DFT results

HfZrTi2Ge4Si4 (C2), +2.4% uniaxial strain along [100] / CHGNet 0.3.0 (machine-learned potential) / volume per atom: 17 Å³/atom
In6Se7 (P2_1/m) / PET-OMAD-S (machine-learned potential) / volume per atom: 25 Å³/atom; vs experiment: In6Se7 (P21): volume 25.55 Å³/atom (diffraction)
chalcopyrite AgInSe2, external pressure of 6 GPa / PBE+D4 / volume per atom: 25 Å³/atom; vs experiment: AgInSe2 (I-42d) at ambient pressure: volume 27.27 Å³/atom (diffraction)
Mo2Si6W (C222), biaxially strained by +0.5% in the (010) plane / DFT-PBEsol / volume per atom: 13 Å³/atom
Mo3Se2Te6W (Cm), -1% uniaxial strain parallel to [010] / rev-vdW-DF2 / volume per atom: 24 Å³/atom
IrNiRu2 (Pmm2), +1% uniaxial strain parallel to [100] / PET-OMat-S (machine-learned potential) / volume per atom: 13 Å³/atom
HfNb2TiO8 (Pm) / DFT-PBEsol / volume per atom: 12 Å³/atom
NbO6Sr2Ti (P4/mmm) / DFT (LDA) / volume per atom: 12 Å³/atom